Calculated properties

* Al1 As3 B1 Ga1 [P3m1], biaxially strained by +3% in the (11-20) plane: DFT-PBEsol (remark: without LO-TO splitting) highest optical phonon frequency at Γ 583 cm⁻¹
* GaAlN2 [R3m], at 4.5 GPa: GW (G₀W₀@PBEsol) theoretical bandgap energy 4.30 eV
* wurtzite BeS: DFT-PBEsol cell volume per atom 14.2 Å3/atom
* L21 TiCu2Al, under 4 GPa: EAM (force field) cell volume per atom 13.9 Å3/atom; vs experiment: TiCu2Al (Fm-3m) at ambient pressure: volume = 13.66 Å³/atom (diffraction)
* Ge2 Pt1 Rb2 [P-3m1]: AM05 cell volume per atom 42.2 Å3/atom
* Al1 Ga1 Sb2 [P-4m2]: PET-OMat-S (machine-learned potential) cell volume per atom 30.1 Å3/atom
* N4 Nb1 Si3 [Pm-3m]: DFT (r2SCAN) bulk modulus B 200 GPa
* rock salt PbSe, -1% uniaxial deformation along [001]: GW (G₀W₀@PBE) theoretical minimum vertical band gap 0.569 eV; vs experiment: unstrained PbSe (rocksalt, Fm-3m): smallest direct gap = 0.29 eV (300 K, direct)